First-principles data

[r2SCAN] Li4Ca3Si2N6 [C2/m, No. 12], neutral lithium monovacancy, 30-atom host supercell, chemical potentials taken from the elemental phases: formation energy = 2.55 eV
[optB88-vdW] Ca3PdZn8 [C2/m], (100) surface, 8.7 Å film (remark: doubtful: it includes the strain energy of another functional's geometry): surface energy = 1.25 J/m²
[HSE06+D3] β-sulphur trioxide, platinum on the sulfur site, doped with 12.5% platinum: lattice constant a = 6.478 Å, lattice constant b = 4.154 Å, lattice constant c = 8.973 Å, mean distance from the doped site to its 2 nearest neighbours = 1.735 Å, change in volume per atom = 5.369 %
[HSE06] Pt3Cu7 [P-1, No. 2], neutral copper monovacancy (site 4 of 4), supercell of 30 atoms: density of states within about 0.4 eV of the Fermi level = 0.281 states/eV per atom
[r2SCAN+D3(BJ)-ATM+SOC] Ca2Rh [Fm-3m], (111) surface, 7.9 Å film: surface energy = 0.69 J/m²
[r2SCAN+D3(BJ)] Cd3HgS4 [P-4m2, No. 115], antimony on the sulfur site (next to 4 Cd), substitution level 1/16 (remark: doubtful): net spin moment of the cell = 0.333 μB, largest spin moment on one atom = 0.107 μB
[HSE06] IrCoAl2 (110) [P4/mmm, No. 123], 4.1 Å slab (remark: doubtful): net magnetic moment = 0.40 μB per atom
[DD-r2SCANH] CsMnBr3 (cesium manganese tribromide) [P6_3/mmc, No. 194] (remark: not the ground state): calculated widest gap near the Fermi level = 5.588 eV, calculated gap between filled and empty levels = 5.588 eV, largest spin moment on one atom = 4.601 μB [measured: ordered moment 3.3 μB (for Mn, neutron diffraction)]
[PBEsol] LiBa2AlS4 (001) [P2_1/m, No. 11], 15.6 Å slab: ionization potential = 4.13 eV
[optB88-vdW] SrFeB (100) [P4/nmm, No. 129], 3.7 Å slab (remark: doubtful): largest spin moment on one atom = 0.001 μB
[r2SCAN+SOC] HfTiMoCu (110) [P4mm, No. 99], 9.1 Å slab: density of states within about 0.2 eV of the Fermi level = 0.885 states/eV per atom
[HSE06] Mg3AgIn12 [P4/mmm, No. 123], neutral interstitial nitrogen atom, 32-atom host supercell, chemical potentials taken from the elemental phases (remark: doubtful: it includes the strain energy of another functional's geometry): formation energy = 1.05 eV
[HSE06] BaHfAs2O8 [P-3, No. 147]: calculated widest gap near the Fermi level = 6.024 eV, calculated gap between filled and empty levels = 6.024 eV
[PBEsol] Ti3SiO (110) [Cmcm, No. 63], 6.0 Å slab: surface energy = 2.28 J/m²
[r2SCAN+D3(BJ)] YZr2Ga9 [P4/mmm], Ti substituting for Zr, 1 in 4: density of states within about 0.4 eV of the Fermi level = 0.372 states/eV per atom
[LDA] Ag3I2ClBr6 [C2/m, No. 12] (remark: doubtful: it includes the strain energy of another functional's geometry): energy of mixing from AgIBr2 and AgClBr2 in the C2/m structure = 5.048 meV/atom
[PBEsol] TiAgAl3 [R3m, No. 160], neutral aluminum monovacancy (next to 3 Ag and 9 Al), supercell of 35 atoms: density of states within about 0.4 eV of the Fermi level = 0.616 states/eV per atom
[PBEsol] BaCuSi [P2_13, No. 198], cesium on the barium site, substitution level 1/8: density of states within about 0.4 eV of the Fermi level = 0.541 states/eV per atom
[HSE06] WMo6 (101) [I4/mmm, No. 139], 9.3 Å slab: calculated band gap = 0.00 eV
[r2SCAN+rVV10] NbNi3 [P63/mmc], (0001) surface, 6.4 Å film: surface energy = 2.62 J/m²
[BLYP] SrLaAg2Ge2 [P-3m1, No. 164], neutral silver monovacancy, 24-atom host supercell, chemical potentials taken from the elemental phases (remark: doubtful: it includes the strain energy of another functional's geometry): formation energy = 0.69 eV
[r2SCAN] Ga8PAs5Sb2 [Pmm2], Bi substituting for As (site 2 of 3), 1 in 10: substitution energy = 1.22 eV
[GW (G₀W₀@r2SCAN)] brownmillerite Sr2In2O5 [Ima2], P substituting for O (site 1 of 3), 1 in 20: calculated gap between filled and empty levels = 1.003 eV
[PBEsol] Ga6AlN7 [R3m, No. 160]: formation energy = -0.70 eV per atom
[MS-B86bl] Sc3SeS2 (001) [Immm, No. 71], 22.2 Å slab: density of states within about 0.2 eV of the Fermi level = 0.600 states/eV per atom
[HSE12s] In4Se3S, phosphorus on the sulfur site (site 2 of 2) in a sheet, substitution level 1/4: calculated widest gap near the Fermi level = 1.133 eV, calculated gap between filled and empty levels = 0.915 eV, net spin moment of the cell = 1 μB, largest spin moment on one atom = 0.287 μB
[HSEsol] Sr2IrNi [R3m, No. 160]: density of states within about 0.4 eV of the Fermi level = 0.568 states/eV per atom
[r2SCAN] HfIrGe (100) [Pnma, No. 62], 12.9 Å slab: surface energy = 1.99 J/m²
[vdW-DF-C09] Rh3Sn4 (10-11) [R-3m, No. 166], 7.0 Å slab (remark: doubtful: it includes the strain energy of another functional's geometry): surface energy = 1.18 J/m²
[HSE03+SOC] TaNbMoP3 (010) [Cm, No. 8], 4.9 Å slab: work function = 4.37 eV
[HSE06] ScAgZrSe4 [Imma, No. 74], aluminum on the scandium site, substitution level 1/4: substitution energy = 2.82 eV
[HSE03] Mg3Zn8Al [R3m, No. 160], calcium on the magnesium site (next to 1 Al, 3 Mg and 12 Zn), doped with 8.33% calcium (remark: doubtful): density of states within about 0.4 eV of the Fermi level = 0.266 states/eV per atom